Comparing methods with experiment: lattice constant a

cubic TlMnCl3: calculated: LDA 4.816 Å; HSE06 5.052 Å; PBE0 5.048 Å | measured: 5.004 Å (G0, cubic perovskite, 300 K); 5.02 Å (G0, cubic perovskite, 330 K)
CoB2SnO6 (R-3): calculated: r2SCAN 4.727 Å; PBE+U 4.779 Å | measured: 4.723 Å (300 K, powder X-ray diffraction)
cubic CaZrO3 (Pm-3m): calculated: PBEsol 4.098 Å; HSE06 4.102 Å; r2SCAN 4.112 Å | measured: 4.02 Å (diffraction)
NaUO4 (R-3m): calculated: r2SCAN 3.978 Å; PBEsol 3.937 Å | measured: 3.954 Å (diffraction)
diamond cubic Sn: calculated: HSE06 6.556 Å; r2SCAN 6.566 Å; PBE 6.653 Å | measured: 6.49 Å (grey, 293 K); 6.489 Å (298 K, semiconducting form); 6.46 Å (gray tin, diamond, 298 K); 6.489 Å (α, diamond, below 13 C)
RbSbF6 (R-3): calculated: r2SCAN 7.616 Å; PBEsol 7.684 Å | measured: 7.67 Å (single crystal, single-crystal X-ray diffraction)
Sc2CrIr5B2 (P4/mbm): calculated: r2SCAN 9.387 Å | measured: 9.373 Å (Ti3Co5B2 type, 298 K)
LuNi4Sn (F-43m): calculated: PBE 7.005 Å; PBEsol 6.892 Å; r2SCAN 6.927 Å | measured: 6.981 Å (diffraction)